Crystal & Space group & Case & Method & Remark & Result & experimental value \\
\hline
TaNb$_2$Ge$_6$ & C222 & - & r2SCAN+SOC & - & N(E) within ~0.4 eV of E$_F$ 0.323 states/eV per atom & - \\
In$_3$Al$_2$P$_5$ & Cm & - & HSE06 & - & calculated largest eigenvalue gap in the neighborhood of the Fermi level 1.958 eV; calculated HOMO-LUMO gap 1.958 eV & In3Al2P5 (alloy, P63mc): band gap 2.23 eV (nanostructure, 300 K, photoluminescence) \\
NaAgInGaTe$_4$ & I$\bar{4}$ & - & PET-OMat-S+D3(BJ) (machine-learned potential) & - & polycrystalline shear wave velocity 1.001 km/s; Debye temperature Θ$_D$ from the average sound velocity 105.1 K & - \\
L12 FePd3 & Pm-3m & - & r²SCAN & - & largest local magnetic moment (spin contribution) 3.480 Bohr magnetons & ordered moment 3.1 μB (Cu3Au type, for Fe, atomically ordered, neutron diffraction) \\
Rh4Ni3Ge & I4/mmm & - & PBEsol & - & cell volume per atom 12 Å^3/atom & - \\
ZrTiTa2N4 & Pmm2 & Nb substituting for Zr, under -1% of biaxial strain in the (001) plane (on the ordered crystal's own axes), 1 in 4 & TPSS & - & N(E) within ~0.4 eV of E$_F$ 0.343 states/eV per atom & - \\
Ca$_2$Mg$_5$Y & I4/mmm & (100) surface, film thickness 10.7 Å & HSE06 & - & work function φ 3.3 eV & - \\
YGaF6 & Fm-3m & - & HSE06 & - & electron effective mass m* 0.59 mₑ & - \\
InPb2I5 & Fmmm & neutral I interstitial, 32-atom cell & vdW-DF3-opt1 & doubtful & calculated largest eigenvalue gap in the neighborhood of the Fermi level 0.648 eV & - \\
ZrIr$_6$Al$_5$ & Cmmm & (010) surface, film thickness 18.8 Å & MACE-MPA-0 (machine-learned potential) & - & surface energy 1.8 J/m2 & - \\
YbMn2Ge2 & I4/mmm & (100) surface, 5.8 Å film & PBEsol+SOC & - & surface energy 1.7 J/m2 & - \\
MgCd$_3$Hg$_3$S$_7$ & P1 & - & HSEsol & - & calculated largest eigenvalue gap in the neighborhood of the Fermi level 1.318 eV; calculated HOMO-LUMO gap 1.318 eV & - \\